{"formula": "trigonal MoTi2S5Se", "sg": "P3m1, trigonal", "xc": "r2SCAN+rVV10", "remark": "without LO-TO splitting", "top zone-centre optical mode [cm^-1]": 409}
{"formula": "tetragonal RbK2OBr", "sg": "P4/mmm, tetragonal", "xc": "r2SCAN", "remark": "without LO-TO splitting", "top zone-centre optical mode [cm^-1]": 252}
{"formula": "Rh4Ni", "sg": "I4/m", "case": "at 10 GPa", "xc": "HSE03", "remark": "without LO-TO splitting", "top zone-centre optical mode [cm^-1]": 247}
{"formula": "tetragonal Mg2NaRbAs2", "sg": "P4mm, tetragonal", "xc": "MACE-MPA-0 (machine-learned potential)", "remark": "without LO-TO splitting", "top zone-centre optical mode [cm^-1]": 268}
{"formula": "trigonal CoBaSiO6", "sg": "P312, trigonal", "xc": "SevenNet-l3i5 (machine-learned potential)", "remark": "not the ground state; without LO-TO splitting", "top zone-centre optical mode [cm^-1]": 599}
{"formula": "monoclinic Ti2TaZrSi4", "sg": "Pm, monoclinic", "xc": "PET-OMAD-S (machine-learned potential)", "remark": "without LO-TO splitting", "top zone-centre optical mode [cm^-1]": 440}
{"formula": "SrCuO2", "sg": "Cmcm", "case": "-1% biaxial strain in the (010) plane", "xc": "PBEsol", "remark": "without LO-TO splitting", "top zone-centre optical mode [cm^-1]": 579, "observed": "unstrained SrCuO2 (Cmcm): highest zone-centre phonon 580 cm⁻¹ (single crystal, polarized far-infrared reflectivity fit)"}
{"formula": "trigonal In6P3AsSb2", "sg": "P3m1, trigonal", "xc": "PBEsol", "remark": "without LO-TO splitting", "top zone-centre optical mode [cm^-1]": 308}